DFT results

Calculations on Heusler Ni2TiSn with vdW-DF-cx yield an energy of formation of -0.48 eV per atom. In the lab, it shows a formation enthalpy of -187 kJ/mol (298 K, direct reaction calorimetry).
Calculations on Ru2TiSi in No. 225 with r²SCAN+D3 yield an energy of formation of -1.01 eV per atom.